- MoHfS3Te (space group P3m1), +0.8% biaxial strain in the (0001) plane: r2SCAN+rVV10 cell volume per atom 22.0 Å^3/atom
- YNaOS (space group R-3m): DFT-PBEsol cell volume per atom 17.7 Å^3/atom
- In2CdGeSbAs3 (space group Cm), +0.75% uniaxial strain along [010]: B3LYP+SOC cell volume per atom 30.0 Å^3/atom
- ZrSc2Pt3Pd3In3 (space group Imm2): HISS cell volume per atom 17.5 Å^3/atom
- intermetallic HfTiMoCu (space group Imm2): PET-MAD-S 1.6 (machine-learned potential) cell volume per atom 16.1 Å^3/atom
- zincblende cadmium monosulfide (space group F-43m), -0.5% uniaxial strain along [001]: DFT-r2SCAN cell volume per atom 25.4 Å^3/atom [expt.: unstrained CdS (F-43m): volume = 24.81 Å³/atom (diffraction)]
- intermetallic NaBaBi (space group P4/nmm): DFT-PBEsol cell volume per atom 36.1 Å^3/atom [expt.: NaBaBi (P-62m): volume = 36.16 Å³/atom (diffraction)]
- zirconium nickel arsenide ZrNiAs (space group P6_3/mmc): HSE12s cell volume per atom 15.7 Å^3/atom
- Rb2MnI4 (space group I4/mmm): DFT-PBEsol cell volume per atom 40.9 Å^3/atom
- lanthanum aluminium oxide (LaAlO3) (space group Imma): r2SCAN+rVV10 cell volume per atom 10.8 Å^3/atom [expt.: LaAlO3 (Pm-3m): volume = 11.11 Å³/atom (diffraction)]
- ReO3-type HfCaF6: DFT (LDA) cell volume per atom 18.3 Å^3/atom
- In4Al2ZnMgSr4 (space group P1): DFT-HSE06 cell volume per atom 28.2 Å^3/atom